Task: estimate the HSE result for HfZr5In6 (Immm).
Answer: N(E) within ~0.4 eV of EF 0.496 states/eV per atom

Task: estimate the r²SCAN result for a neutral Rh antisite on the Ru site (RhRu) in CoRh2Ru (P4/mmm, No. 123) (32 atoms per supercell).
Answer: N(E) within ~0.4 eV of EF 1.013 states/eV per atom, spin polarization ratio near the Fermi energy -22.27 % and highest spin magnetic moment among all atomic sites 2.191 μ_B

Q: What does GGA-PBEsol give for As2FeHfZr5 (Amm2, No. 38)?
A: The N(E) within ~0.4 eV of EF is 0.865 states/eV per atom, the G_Hill is 66.55 GPa, the aggregate Young's modulus Y (VRH) is 171.8 GPa, the largest normal-mode wavenumber at the simulation cell's Brillouin-zone center is 231.1 1/cm, the enthalpy of mixing ΔH_mix from the P-62m end members Zr6FeAs2 and Hf6FeAs2 is 12.27 meV/atom and the isotropic Poisson ratio (VRH) is 0.290.

Q: What does GGA-PBEsol give for L12 TaIr3 (Pm-3m)?
A: The atomic volume is 14.7 Å^3/atom.
As measured, TaIr3 (Pm-3m) has a volume of 14.70 Å³/atom (diffraction).

Q: What does HSE give for the (110) face of Ca2Pd3Sc (P4/mmm, No. 123) (slab thickness = 9.5 Å)?
A: The computed band-gap energy is 0.00 eV.

Q: What does HISS give for the (110) surface of HfS (I41md) (13.1 Å film)?
A: The computed Eg^dir is 0.569 eV.

Q: What does HSE give for a neutral native As interstitial (As_i) in AsCrSe (Pca2_1, No. 29) (24-atom simulation cell, with respect to the elemental phases) (remark: doubtful: it includes the strain energy of another functional's geometry)?
A: The E_f is 4.63 eV.

Q: What does GGA-PBEsol give for the (101) face of Ni5Sc4Zr (P4/mmm, No. 123) (slab thickness = 9.2 Å)?
A: The surface energy per unit area is 2.01 J/m2.

Task: estimate the mBEEF result for a neutral H interstitial in Ba3Pd4Au4 (I-42m) (33-atom cell).
Answer: N(E) within ~0.4 eV of EF 0.216 states/eV per atom

Task: estimate the r2SCAN+D3(BJ)+SOC result for an Al-on-Ga substitution (AlGa) in GaPPd5 (P4/mmm, No. 123) (substitution level 1/4) (remark: doubtful: it includes the strain energy of another functional's geometry).
Answer: energy of substitution -0.62 eV

Task: estimate the HSE12s result for a nanosheet of AlClO (Pca2_1, No. 29) (2 layers thick).
Answer: computed Eg^dir 5.915 eV and mh* (harmonic average over directions) 1.387 m_e

Task: estimate the r2SCAN+D3(BJ) result for Cs2NaO4V (P2_1/m, No. 11) (remark: doubtful: it includes the strain energy of another functional's geometry).
Answer: formation energy -2.42 eV atom⁻¹